DFT results

Compound, Symmetry, System, Functional, Remark, Result, lab value
SrAl, Cmcm, "neutral C at an interstitial site, Al-rich case, periodic cell with 32 atoms", PBEsol, -, ΔEf 1.1 eV, -
Ir3Ni, -, "(100) film, ca. 8 Å thick, outermost iridium exchanged for ruthenium", r²SCAN, -, mean density of states in a window of roughly ±0.2 eV centred on EF 1.594 states/eV per atom, -
MgBi2Te4, R-3m, "sheet, number of layers: 1", r2SCAN+rVV10, -, direction-averaged hole mass mh (harmonic mean) 0.444 m_e, -
VMn5Ga4, P4/mmm, "(110) surface, 6.0 Å film", r²SCAN, doubtful, workfunction 4.7 eV, -
(001)-oriented TiNiSi-type YPdAl surface, -, 3.8 Å thick film, MS1, -, calculated band gap Eg 0.0 eV, -
(11-20)-oriented La2Sc3 surface, R-3m, 6.8 Å thick film, HSEsol, -, workfunction 3.0 eV, -
stannite Cu2HgSiTe4, I-42m, "W substituting for Hg, 1/4 substitution", OFR2, doubtful: it includes the strain energy of another functional's geometry, substitution energy E_sub 3.3 eV, -
HgZnTe2, P1, "neutral Te vacancy (site 6 of 6), 24-atom cell, from the pure elements", r2SCAN+SOC, doubtful: it includes the strain energy of another functional's geometry, ΔEf 1.4 eV, -
Hf6RuAl2, P-62m, "neutral Ru on the Al site, 27-atom supercell, referenced to the pure elements", PBEsol, -, ΔEf 0.7 eV, -
TeO3, R-3c, "Re substituting for Te, 1/8 substitution", HSE06, -, calculated width of the largest electronic gap close to EF 2.947 eV; calculated energy gap between occupied and unoccupied states 0.000 eV, "undoped TeO3 (VF3-type rhombohedral (phase I, beta-TeO3), R-3c): band gap 3.25 eV (powder)"
ZnO2, Pa-3, "Pb substituting for Zn, 1/16 substitution", r²SCAN, -, substitution energy E_sub 2.2 eV, -
(110)-oriented RhCoNiAl3 surface, P4mm, 8.2 Å thick film, r²SCAN, -, mean density of states in a window of roughly ±0.2 eV centred on EF 0.348 states/eV per atom; DOS spin polarization near EF -9.46 %; largest local spin magnetic moment μ_spin 1.069 μB, -
(100)-oriented Mg3Pt7 surface, C2/m, 13.9 Å thick film, TASK, -, workfunction 3.6 eV, -
SiSb2Te4, R-3m, "sheet, 2-layer slab", r2SCAN+rVV10, -, direction-averaged hole mass mh (harmonic mean) 0.151 m_e, -
Yb2CN2O2, P-3m1, -, HSE06, -, mean density of states in a window of roughly ±0.4 eV centred on EF 0.741 states/eV per atom, -
Au5Ag4, I4/mmm, "neutral Ag vacancy, Au-rich case, periodic cell with 27 atoms", LDA, doubtful: it includes the strain energy of another functional's geometry, ΔEf 1.1 eV, -